Simulation summary

crystal & space group & method & result & lab value \\
\hline
tetragonal BF4Na & I4_1/a & DFT-HSE06 & calculated minimum direct band gap 10.28 eV; ρ_calc 2.68 g/cm^3 & BF4Na (Cmcm): density 2.47 g/cm³ (293.15 K) \\
Cd2SCl2 & I-4m2 & DFT-HSE06 & calculated minimum direct band gap 3.27 eV & - \\
MnSe & P63/mmc & DFT-HSE06 & calculated minimum direct band gap 2.88 eV & MnSe (F-43m): band gap 3.4 eV (film) \\
KCuThTeS2 & Cmcm & DFT-HSE06 & calculated minimum direct band gap 2.11 eV & - \\
tetragonal O4RhV & I4_1md & DFT-HSE06 & calculated minimum direct band gap 1.38 eV & - \\
Cs2PdCl2F2 & Cmmm & DFT-HSE06 & calculated minimum direct band gap 3.49 eV & - \\
tetragonal BCsK2P2 & I4/mmm & DFT-HSE06 & calculated minimum direct band gap 2.63 eV & - \\
orthorhombic AsCl2GaH2 & Imm2 & DFT-HSE06 & calculated minimum direct band gap 3.89 eV & - \\
tetragonal CeLa2O4Se & P4/mmm & DFT-HSE06 & calculated minimum direct band gap 2.20 eV & - \\
monoclinic GeNaO5Sb & C2/c & DFT-r2SCAN & calculated minimum direct band gap 3.03 eV & - \\
orthorhombic AgO6SbW & Ima2 & DFT-HSE06 & calculated minimum direct band gap 3.74 eV & - \\
monoclinic MoO5Se & P2_1/m & DFT-HSE06 & calculated minimum direct band gap 3.76 eV & - \\